compound  space group  system  theory  remark  result  measured
Al$_3$GaPAs$_3$  R3m  point defect Zn$_{\mathrm{Ga}}$, 1 out of 4  SevenNet-l3i5 (machine-learned potential)  -  substitution energy 0.2 eV  -
TiZrN$_2$  Pmmn  (010) face, 4.5-Å-thick slab  PBE  -  density of electronic states g(E) within roughly 0.2 eV on either side of the Fermi level 0.508 states/eV per atom  -
GeSi$_3$  P3m1  neutral point defect V$_{\mathrm{Si}}$ (next to 3 Ge and 1 Si), Ge-rich limit, 36-atom supercell  r2SCAN  -  formation energy E$_f$ 2.9 eV  -
orthorhombic perovskite SZO  Pnma  (001) face, 5.8-Å-thick slab  r2SCAN+rVV10  -  computed minimum direct band gap 3.873 eV  -
Ti8N5  P-4m2  neutral C interstitial, 26-atom cell  LDA  -  density of electronic states g(E) within roughly 0.4 eV on either side of the Fermi level 0.551 states/eV per atom  -
β-germanium telluride  -  (100) face, 12.0-Å-thick slab  SevenNet-l3i5 (machine-learned potential)  doubtful: the cells may differ in a second way, such as a distortion that only some of them made, so their differences needn't come from the stated change  E$_{surf}$ 0.1 J m-2  -
Ag$_2$GeS$_3$  Cmc2$_1$  -  PBEsol  -  V/N 22 A^3/atom  volume 22.06 Å³/atom (diffraction)
Ti$_2$Y$_2$GeSi  P4mm  -  PBE  -  density of electronic states g(E) within roughly 0.4 eV on either side of the Fermi level 1.031 states/eV per atom  -
molybdenum  -  film, in (110) orientation,, around 9 angstroms thick, outermost molybdenum swapped out for niobium  PBE  -  mean nearest-neighbour distance 2.730 Å; separation of the outermost nuclei along the surface normal 6.731 Å; nearest-neighbour separation between a substitutional atom and the host film 2.753 Å  -
SnGeBi$_4$Te$_8$  C2/m  -  rev-vdW-DF2  -  formation enthalpy -0.2 eV per atom  -
In$_3$Cd  P6$_3$/mmc  (0001) face, 5.4-Å-thick slab  PBE  -  E$_{surf}$ 0.3 J m-2  -
MoWSe$_3$Te  C2/m  two-dimensional structure, 1L  rev-vdW-DF2  doubtful  EA 4.2 eV  -
cadmium metagermanate  R-3c  (11-20) face, 5.3-Å-thick slab  r2SCAN  -  IP 6.4 eV  -
MoW$_3$Si$_8$  Cmmm  -  PBEsol  -  lowest q = 0 optical phonon frequency ν$_{opt}$ (minus sign if imaginary) 118.9 cm-1  -
lanthanum cuprate  Cmce  neutral point defect V$_{\mathrm{La}}$, 28-atom cell, chemical potentials of the pure elements  AM05  doubtful: it includes the strain energy of another functional's geometry  formation energy E$_f$ 9.2 eV  -
NiRu$_2$IrGe$_2$  P-4m2  -  MACE-MPA-0 (machine-learned potential)  -  formation enthalpy -0.1 eV per atom  -
Nb2W2CN3  Pm  Mo substituting for W (next to 2 C and 4 N), 1 in 6  PBE  doubtful: it includes the strain energy of another functional's geometry  substitution energy -0.2 eV  -
Ge2SiN4  I-42d  In substituting for Ge, 25% In  PBE  -  total spin moment m$_s$ of the cell 1 μB; highest spin magnetic moment among all atomic sites 0.174 μB  -
MgNa$_2$SeS  I2$_1$2$_1$2$_1$  -  MACE-MPA-0 (machine-learned potential)  -  V/N 27 A^3/atom  -
ZrTiGeSi3  C2  (100) surface, 6.6 Å film  r2SCAN  -  E$_{vac}$ − E$_F$ 4.1 eV  -
shandite-type Sn$_2$Co$_3$S$_2$  -  neutral point defect Co$_{\mathrm{Sn}}$ (6-fold site), 28-atom cell, chemical potentials of the pure elements  PBEsol  -  formation energy E$_f$ 2.7 eV  -
Sc$_3$BIn  R-3m  point defect N$_{\mathrm{B}}$, 1 out of 7  PBE  -  substitution energy -3.7 eV  -
Mo$_3$WTa$_3$  R3m  neutral point defect V$_{\mathrm{Ta}}$ (site 1 of 3), cell size N$_{atoms}$ = 28  PBEsol  -  density of electronic states g(E) within roughly 0.4 eV on either side of the Fermi level 0.667 states/eV per atom  -
omega-zirconium  P6/mmm  (0001) face, 5.2-Å-thick slab  PBE  -  density of electronic states g(E) within roughly 0.2 eV on either side of the Fermi level 1.603 states/eV per atom  -